Calculated properties

* Rb2KIrCl6 (I4/m): DFT-r2SCAN (remark: without LO-TO splitting) top optical phonon 334 cm-1
* CaZr2TeO8 (Cmmm), +3% biaxial strain in the (001) plane, other dimensions held: SevenNet-l3i5+D3(BJ) (machine-learned potential) (remark: without LO-TO splitting) top optical phonon 707 cm-1
* Na3RbAg2Bi2 (Pm): DFT-HSE06 (remark: without LO-TO splitting) top optical phonon 171 cm-1
* Zn4Sn3GeN8 (P1), at 15 GPa: DFT-HSE06 (remark: without LO-TO splitting) top optical phonon 798 cm-1
* Cs2KMoI6 (Fm-3m): DFT-r2SCAN (remark: without LO-TO splitting) top optical phonon 183 cm-1
* LaAlTe2 (Pm), -3.6% uniaxial strain along [001], other dimensions held: DFT (LDA) (remark: without LO-TO splitting) top optical phonon 304 cm-1
* hexagonal Ca₂SrBr₆ (P6̄2m): MACE-MPA-0+D3(BJ) (machine-learned potential) (remark: without LO-TO splitting) top optical phonon 182 cm-1
* TiMo3 (Immm): DFT-HSE06 (remark: without LO-TO splitting) top optical phonon 309 cm-1
* triclinic SO₂ (P1), at 1 GPa: r2SCAN+D3(BJ) (remark: without LO-TO splitting) top optical phonon 1310 cm-1; vs observed: SO2 (Aea2) at ambient pressure: highest zone-centre phonon = 1322 cm⁻¹ (infrared absorption)
* B20 RuGe (P213), +2% uniaxial strain along [111]: BEEF-vdW (remark: without LO-TO splitting) top optical phonon 285 cm-1
* rhombohedral SrTl₂O₂ (R3̄m): r2SCAN+D3(BJ) (remark: without LO-TO splitting) top optical phonon 430 cm-1
* orthorhombic TaRh₂B₄ (Immm), +1.5% uniaxial strain along [001], other dimensions held: SevenNet-0 (machine-learned potential) (remark: doubtful: it relaxed to a cell whose proportions differ from the given one's by over 8%; without LO-TO splitting) top optical phonon 586 cm-1